DFT results

LAK gives Cu3Al3InSc2O12 [Cm, no. 8] a density of states within about 0.4 eV of the Fermi energy of 0.164 states/eV per atom, a spin polarization near the Fermi level of -98.46 % and a max. atomic spin moment ms of 0.700 μ_B. PBEsol predicts that a freestanding sheet of ZrHfSe4 (+0.8% biaxial strain in its plane) has a computed Eg of 0.49 eV. PET-OMat-S (machine-learned potential) predicts that Ta2O5 [I4/mmm, no. 139] (at 7.5 GPa) has an atomic volume of 18.3 A^3/atom. In the lab, Ta2O5 (Pmmm) at ambient pressure shows a volume of 12.73 Å³/atom (diffraction). AM05 gives Ga4NAs2Sb [Pmm2, no. 25] a density of states within about 0.2 eV of the Fermi energy of 0.134 states/eV per atom. SevenNet-0 (machine-learned potential) gives LiSrLaHf3O9 [P3m1] a formation energy per atom of -3.29 eV/atom. PBEsol predicts that CdMgTe2 [P-4m2, no. 115] (-2.4% uniaxial strain along [001]) (remark: doubtful: the differences between the cells may be largely numerical noise or rounding; without LO-TO splitting) has a maximum zone-center phonon frequency (no LO-TO splitting) of 263 cm-1. PET-OMat-S (machine-learned potential) predicts that delta-WN (+1% uniaxial strain along [1-100], other dimensions held) has a lowest Γ-point phonon frequency excluding acoustic modes (imaginary reported as negative) of 309.0 cm-1. PBE gives PdRuGe2 [P2_1, no. 4] (-2.4% biaxial strain in the (001) plane) a strain energy Es of 8.920 meV atom⁻¹ and an average in-plane stress (tensile positive) of -4.173 GPa. MACE-MPA-0 (machine-learned potential) predicts that TiSiO4 [Pmc2_1, no. 26] has a GH of 19.95 GPa, a Hill Young's modulus EH of 39.93 GPa, a VRH Poisson's ratio of 0.001, a longitudinal sound speed in the polycrystalline material of 4.309 km/s, a vt (polycrystal) of 3.046 km/s and an elastic Debye temperature θD of 375.1 K. vdW-DF-cx predicts that TiO2 [P6222] has a computed Eg^dir of 3.561 eV. In experiments on TiO2 (anatase, I41/amd), the smallest direct gap is 3.5 eV. LDA gives TaSbO5 [Pm] (+1.6% biaxial strain in the (100) plane, other dimensions held) a mean nearest-neighbour distance of 1.935 Å, a shortest Sb–neighbor distance in the first coordination shell of 1.938 Å and a longest center-to-vertex distance in the Sb coordination polyhedron of 2.126 Å. PBEsol predicts that AgZn2GaO4 [P2/m] (at 2 GPa) has a harmonic average of the effective mass of holes over crystal directions of 0.587 m_e. PET-OMat-S+D3(BJ) (machine-learned potential) predicts that PtSn2S5Se [P3m1, no. 156] has an atomic volume of 21.1 A^3/atom. PBE predicts that PbHgSrSe3 [P-6, no. 174] has a D_calc of 5.114 g/cm^3, a mean nearest-neighbour distance of 2.917 Å, a lattice constant a of 7.556 Å, a unit cell dimension c of 4.809 Å and a Sr-site bond length averaged over the 6 nearest neighbours of 3.134 Å. PBE0@PBE gives ZnK4AsP [R3m, no. 160] a computed Eg of 2.13 eV. GFN1-xTB (tight binding) gives Pb6SeTe5 [C2/m, no. 12] (+2.4% biaxial strain in the (100) plane) an atomic volume of 29.7 A^3/atom. r2SCAN predicts that Al4GeO8 [C2/m, no. 12] has an electron effective mass of 0.43 m_e. PBE predicts that Ta3VO8 [P2/m] (+1% biaxial strain in the (001) plane) (remark: doubtful) has a strain energy Es of 1.651 meV atom⁻¹. PET-OMAD-S (machine-learned potential) gives BiZnK4As [R3m, no. 160] (-1% biaxial strain in the (10-10) plane) (remark: without LO-TO splitting) a maximum zone-center phonon frequency (no LO-TO splitting) of 306 cm-1. PBEsol gives CuNiFeCr [P4mm, no. 99] a density of states within about 0.2 eV of the Fermi energy of 1.011 states/eV per atom, an average vF of 2.503 10⁵ m/s, a spin polarization near the Fermi level of -23.34 % and a max. atomic spin moment ms of 2.260 μ_B. PBEsol gives MgSiNSb [P3m1, no. 156] (-1% uniaxial strain along [0001]) a strain energy Es of 0.699 meV atom⁻¹ and a uniaxial stress σ (positive in tension) of -1.138 GPa. r2SCAN predicts that Ga3Al5As8 [P3m1] (+2.4% biaxial strain in the (11-20) plane) has an atomic volume of 23.6 A^3/atom. r2SCAN predicts that Lu2La2N3F3 [Pm, no. 6] has a harmonic average of the effective mass of holes over crystal directions of 1.140 m_e. LAK gives SiGe [P3m1, no. 156] (+2.4% biaxial strain in the (0001) plane) an atomic volume of 23.1 A^3/atom. PBE gives GaInSc2O6 [P-6m2, no. 187] an atomic volume of 12.4 A^3/atom. PBE predicts that Cs2Fe2Cl3I3 [Cm] has a formation energy per atom of -1.07 eV/atom. PBE predicts that MnFeNi2 [Pmmm] has a density of states within about 0.4 eV of the Fermi energy of 0.823 states/eV per atom and a max. atomic spin moment ms of 3.433 μ_B. LDA gives ZrGeO4 [R-3m] an electron effective mass of 0.85 m_e. PBE gives Zr3HfO8 [Pmm2, no. 25] a formation energy per atom of -3.44 eV/atom. PBE0 predicts that antifluorite SnK2Cl6 has a computed Eg^dir of 4.463 eV. PW91 gives Ti2BiNaO6 [P4mm, no. 99] (+0.5% biaxial strain in the (001) plane) (remark: doubtful) a harmonic average of the effective mass of holes over crystal directions of 1.578 m_e. PBE predicts that Zr2LaKO6 [Pmma, no. 51] (-1.5% biaxial strain in the (001) plane) (remark: doubtful) has an electron effective mass of 0.74 m_e.